Calculations on PbSiO₄ [I4̄] with mBEEF yield an E_f of -1.87 eV/atom.
Calculations on CoRuPd₄Al₆ [I4/mmm] with HISS (remark: doubtful: the cell and its end members may not have kept one structure) yield a CoPd₂Al₃–RuPd₂Al₃ mixing energy (P4/mmm endmembers as reference) of 54.22 meV atom⁻¹.
With PET-OMat-S (machine-learned potential), we obtain for Sb₂S₂Se [Pnnm] a θ_D from the mean sound velocity of 203.8 K.
Calculations on In₂GaAlSb₄ [R3m] with r2SCAN yield an E_f of -0.22 eV/atom.
With r2SCAN, we obtain for NiPd2Zn [Fm-3m] a density of 10.45 g cm⁻³, an average nearest-neighbor distance of 2.590 Å, a lattice constant a of 5.982 Å and an average nearest-neighbor distance at the 8-coordinate Pd site of 2.590 Å.
With PBEsol, we obtain for Mg₄STe₃ [R3m] a lowest optical phonon frequency at Γ (imaginary shown as negative) of 28.36 1/cm, an average ε_∞ of 5.373, a static refractive index n(0) averaged over directions of 2.318 and an extraordinary minus ordinary refractive index of -0.008.
Calculations on MgGa₂Ge [P4/mmm] with r2SCAN (remark: doubtful: it relaxed to a cell whose proportions differ from the given one's by over 8%) yield a lowest optical phonon frequency at Γ (imaginary shown as negative) of -82.55 1/cm.
Calculations on Y₄InAl [P6̄m2] with PET-OMat-S (machine-learned potential) yield an elastic stiffness c44 of 31.55 GPa, a ν_H of 0.283, a v_L (polycrystal) of 4.207 km s⁻¹, a v_t (polycrystal) of 2.313 km s⁻¹ and a θ_D from the mean sound velocity of 254.4 K.
Calculations on Ru2Co3Ag [P4/mmm] with r2SCAN+SOC yield a largest local spin magnetic moment μ_spin of 1.910 μ_B and a highest atom-resolved orbital moment m_L in absolute value of 0.077 μ_B.
With mBEEF, we obtain for KLiBe₂Sb₂ [P3̄m1] a CBM effective mass of 0.38 m₀.
Calculations on SnSTe [P6̄m2] (using the TiSTe cell parameters) with rVV10 yield a computed band-gap energy of 0.00 eV.
With PET-MAD-S 1.6 (machine-learned potential), we obtain for Ti₂CuAl₅ [Cmmm] a compression modulus of 102 GPa.
Calculations on Sr₂Mn₂OSe₂F₂ [I4/mmm] with SevenNet-l3i5 (machine-learned potential) (remark: without LO-TO splitting) yield a highest phonon wavenumber at q = 0 (without LO–TO splitting) of 434 1/cm.
With DD-r2SCANH, we obtain for Ga₂Sc₂AlN₅ [R3m] (P = 6 GPa) a computed direct band gap of 2.670 eV.
With PBEsol, we obtain for SrSnF₆ [R3̄] a CBM effective mass of 0.59 m₀.
With r2SCAN+SOC, we obtain for In₂Al₂AsSb₃ [P4̄m2] a CBM effective mass of 0.06 m₀.
Calculations on Mg₃N₂ [P6₃/mmc] with HSE06 yield a computed direct band gap of 2.540 eV. Experiment gives Mg3N2 (anti-bixbyite, Ia-3) a band gap of 2.8 eV.
Calculations on Mg₂Be₃S₂Se₃ [R3m] with PBEsol yield a CBM effective mass of 0.39 m₀.
With r2SCAN, we obtain for ZrCoNiSi₂ [I4̄m2] (+2% axial strain along [001] at fixed cross-section) an average nearest-neighbor distance of 2.391 Å, a smallest first-neighbour distance of nickel of 2.260 Å and a longest Ni bond length in the first coordination shell of 2.260 Å.
With HSE12s, we obtain for Nb₈AsP₇ [Cmm2] ((010) in-plane biaxial strain of +1.6%, no out-of-plane cell relaxation) an average DOS within approximately ±0.4 eV of the Fermi level of 0.153 states/eV per atom, an E_strained − E_unstrained of 11.30 meV atom⁻¹ and an average in-plane stress (tensile positive) of 6.907 GPa.
Calculations on La2Au3Sb [Pmm2] with PBEsol yield a volume of 24.3 Å3/atom.
With PBEsol, we obtain for FrCsBr2Cl2 [P-1] (remark: doubtful) a hole eff. mass (directional harmonic avg.) of 2.143 m₀.
With PBEsol, we obtain for In5P2As3 [Imm2] a lowest optical phonon frequency at Γ (imaginary shown as negative) of 45.24 1/cm, an average lattice thermal conductivity at 300 K of 29.37 W/m·K and a κ_l,avg (300 K, no isotope scattering) of 29.44 W/m·K.
With r2SCAN, we obtain for orthorhombic YInO₃ (P = 4.5 GPa) (remark: without LO-TO splitting) a highest phonon wavenumber at q = 0 (without LO–TO splitting) of 648 1/cm. Measurements on YInO3 (P63cm) at ambient pressure find a highest zone-centre phonon of 611 cm⁻¹ (powder, 295 K, Raman).
With PBEsol, we obtain for HfO₂ [Pbcn] a volume of 12.2 Å3/atom. In the lab, HfO2 (P21/c) shows a volume of 11.53 Å³/atom (diffraction).
With SOGGA, we obtain for KLu2FeSe6 [R-3] a net magnetization of 0.26 μB/atom.
With vdW-DF, we obtain for NbV3Pd8 [C2/m] a computed band-gap energy of 0.00 eV.
Calculations on Sc2CS [R3m] with SevenNet-0 (machine-learned potential) yield an E_f of -1.34 eV/atom.
Calculations on ScBiSe₂Cl₂ [Cm] with r2SCAN+D3(BJ) yield a computed band-gap energy of 2.25 eV.
With PBEsol, we obtain for CuSn₂ [I4/mcm] (using the AgSn₂ cell parameters) (remark: without LO-TO splitting) a highest phonon wavenumber at q = 0 (without LO–TO splitting) of 96 1/cm.
Calculations on Be₆S₅O [P31m] ((0001) biaxial strain, ε = +1.6%) with PBEsol+D3(BJ) yield a static dielectric constant ε_0 of 7.9.
With HSE06, we obtain for NbMoRuPt [Pmmm] an average DOS within approximately ±0.2 eV of the Fermi level of 0.594 states/eV per atom and an average Fermi velocity of 6.921 10⁵ m/s.